Simulation summary

Crystal & Symmetry & Case & experiment & Method & Atomic volume [Å³ per atom] \\
\hline
Ag3 Bi2 K3 & R-3m, No. 166 & - & - & PBEsol & 31 \\
hexagonal ZnS & - & +2.25% [1-100] uniaxial strain & unstrained ZnS (P63mc): volume 19.81 Å³/atom (diffraction) & Stillinger-Weber (force field) & 20 \\
Ca1 S4 Sr3 & P4/mmm, No. 123 & under biaxial strain of +1.5% in the (100) plane & - & LDA & 25 \\
Al1 Ga1 N2 & R3m, No. 160 & - & - & PET-OMat-S (machine-learned potential) & 11 \\
Ba1 S2 & Immm, No. 71 & under biaxial strain of +2.4% in the (010) plane & unstrained Ba1 S2 (C2/c): volume 29.04 Å³/atom (diffraction) & HSE06 & 31 \\
Al3 Ru4 W1 & I4/mmm, No. 139 & -1.5% [100] uniaxial strain & - & PBEsol & 13 \\
Co1 Pt3 & Pm-3m, No. 221 & - & volume 14.06 Å³/atom (diffraction) & HSE06 & 15 \\
SrAg2Ga & R-3m & +1.6% uniaxial strain along [1-100] & - & SevenNet-0 (machine-learned potential) & 25 \\
Al4P3As & Amm2 & -3% biaxial strain in the (010) plane & - & GFN1-xTB (tight binding) & 21 \\
Ba1 S3 Si1 & C2/m, No. 12 & - & - & r2SCAN & 25 \\
Zr2As & P-62m & - & - & LAK & 21 \\
Cs1 Na2 O6 Rb1 Ti2 & Amm2, No. 38 & +3.6% [100] uniaxial strain & - & PBEsol & 15 \\
MnRh2Al & Fm-3m & - & - & PET-OMat-S (machine-learned potential) & 14 \\
C2 Ga2 Ti3 V1 & P3m1, No. 156 & - & - & MACE-MPA-0 (machine-learned potential) & 13 \\
Cd5 Mg1 S4 Te2 & Pmm2, No. 25 & - & - & PET-OMAD-S (machine-learned potential) & 27 \\
chalcopyrite MgSiN₂ & - & at 5 GPa & - & PBEsol & 10 \\
BaGeO3 & R-3 & - & - & rigid-ion Morse (force field) & 14 \\
Cr1 Ge4 V3 Zr4 & C2/m, No. 12 & - & - & PET-OMAD-S (machine-learned potential) & 16 \\
Ga2 Hg2 Sr1 & I4/mmm, No. 139 & - & - & MS-PBEl & 24 \\
Au2 Hf1 & I4/mmm, No. 139 & - & - & PBEsol & 18 \\
Ge1 W2 & P-3m1, No. 164 & - & - & SevenNet-0 (machine-learned potential) & 16 \\
Rh2Cu3 & R-3m & - & - & HSE03 & 13 \\
Nb5Fe & P4/mmm & - & - & HISS & 17 \\
Al1 Cu1 Nb1 W1 & Pmm2, No. 25 & - & - & PET-OMat-S (machine-learned potential) & 15 \\
S2 Se1 Sr3 & P-3m1, No. 164 & - & - & revTPSS & 29 \\
Br1 Cs4 I1 O1 & I4mm, No. 107 & - & - & r2SCAN & 46 \\
Bi2Te3-type In2Te3 & R-3m & +1.5% uniaxial strain along [11-20] & unstrained In2Te3 (F-43m): volume 35.18 Å³/atom (diffraction) & r2SCAN+D3(BJ) & 31 \\
ZrHfNbN3 & P3m1 & -1.5% biaxial strain in the (0001) plane & - & rev-vdW-DF2 & 11 \\
AgAuZnSiTe4 & I-4 & - & - & rev-vdW-DF2 & 31 \\
F6 K1 La1 Pb1 & P3, No. 143 & - & - & SevenNet-0 (machine-learned potential) & 16 \\
Ag2 Cu1 In1 & I4/mmm, No. 139 & - & - & r2SCAN+rVV10 & 17 \\
Mo2SSe2Te & Pm & -1% biaxial strain in the (001) plane & - & r2SCAN+D3(BJ) & 21 \\